Simulation summary

GGA-PBEsol predicts that SrPbTi2O6 [I4mm] (-0.75% uniaxial strain along [001]) has an energy relative to the unstrained cell of 0.220 meV/atom and a uniaxial stress, positive in tension of -0.759 GPa.
r²SCAN gives InSc3Y2Sb6 [#8] a density of states within about 0.4 eV of the Fermi level of 0.312 states/eV per atom.
GGA-PBEsol predicts that GaInNa2 [#216] has a lowest optical phonon at the zone centre (negative if imaginary) of 108.9 cm⁻¹.
GGA-PBE predicts that a sheet of NiO (remark: without LO-TO splitting) has a highest zone-center phonon frequency of 558 cm-1.
PET-MAD-S 1.6+D3(BJ) (machine-learned potential) predicts that BaSiN2 [#160] has a volume of 15.3 Å³/atom. In experiments on BaSiN2 (Cmce), the volume is 15.09 Å³/atom (150 K, diffraction).
optB88-vdW gives a two-dimensional structure of ReMoSe4 (uniaxial strain ε_xx = +2.25%, x ∥ shortest lattice vector) a work function of 4.51 eV.
GGA-PBE gives InSr2LiSb2 [#31] (strained +2.25% in shear between [010] and [001]) a density of states within about 0.4 eV of the Fermi level of 0.306 states/eV per atom, an energy relative to the unstrained cell of 0.677 meV/atom and a shear stress of 0.310 GPa.
rev-vdW-DF2 gives beta-SnSe [#63] (uniaxial [100] strain of -3%, laterally clamped) (remark: doubtful: the gap is so narrow that the bands may be crossed or inverted) a theoretical smallest direct gap of 0.519 eV. In the lab, unstrained SnSe (orthorhombic (GeS-type, Pnma)) shows a smallest direct gap of 1.07 eV (single crystal, 20 K, photoreflectance).
MS2 predicts that FeO [#119] (pressure: 3 GPa) has a net magnetic moment of 0.00 μB/atom.
GGA-PBEsol predicts that SiS2 [#5] has a density of 1.992 g/cm³, a mean distance to the nearest neighbour of 2.136 Å, a lattice constant a of 8.217 Å, a lattice constant b of 9.440 Å, a lattice constant c of 8.069 Å and a β of the conventional cell of 100.7 °. In experiments on SiS2 (Ibam), the density is 2020 kg/m³ (298 K).
SevenNet-0 (machine-learned potential) gives ZrVRuSi2 [I-4m2] a bulk modulus of 180 GPa.
GGA-PBE predicts that MoLi6O6 [#148] has an elastic constant C33 of 151.1 GPa, an elastic constant C44 of 67.27 GPa, a Poisson's ratio (Hill average) of 0.271, a longitudinal speed of sound in a polycrystal of 7.192 km/s, a transverse speed of sound in a polycrystal of 4.034 km/s and an elastic Debye temperature of 621.6 K.
GGA-PBEsol gives TaNbC2 [#160] a density of states within about 0.2 eV of the Fermi level of 0.428 states/eV per atom, a mean Fermi velocity of 5.414 10⁵ m/s, a Drude plasma energy (mean over directions) of 5.463 eV, a Drude plasma energy (in the basal plane) of 5.452 eV, a Drude plasma energy (along c) of 5.484 eV and a resistivity times mean free path, ρλ (mean over directions) of 10.62 10⁻¹⁶ Ω m².
r²SCAN gives TiNb5C3N3 [Cm] (-0.8% biaxial strain in the (010) plane) a density of states within about 0.4 eV of the Fermi level of 0.370 states/eV per atom.
GW (G0W0 from PBE) predicts that AlIn2As3 [#119] (-3.6% (110) biaxial strain) has a theoretical smallest direct gap of 0.777 eV.
PET-OMAD-S (machine-learned potential) predicts that Si7Ge3Sn4 [#160] has a formation energy of 0.12 eV/atom.
GGA-PBE gives PbCdPt [#216] a volume of 24.3 Å³/atom.
GW (G0W0 from PBE) gives MoWTe4 [#187] (pressure: 1.5 GPa) a theoretical band gap of 0.92 eV.
HSE gives cubic TiPbO3 [#221] (initial space group: Pm-3m) a theoretical band gap of 2.72 eV.
SCAN gives Sn2CdPb2Te5 [#99] (remark: doubtful) a density of states within about 0.2 eV of the Fermi level of 0.300 states/eV per atom.
WC gives VW2Si3 [#8] (remark: doubtful: it includes the strain energy of another functional's geometry) a formation energy of -0.28 eV/atom.
GGA-PBE gives PbSb2O6 [#166] (pressure: 3 GPa) a volume of 13.2 Å³/atom. Experiment gives PbSb2O6 (P-31m) at ambient pressure a volume of 14.49 Å³/atom (diffraction).
GGA-PBE predicts that Co3V3B [#227] has a net magnetic moment of 0.00 μB/atom.
GGA-PBEsol gives Ga3PAsSb [#44] (remark: doubtful: the gap is so narrow that the bands may be inverted) a hole mass (harmonic mean over directions) of 0.065 m_e.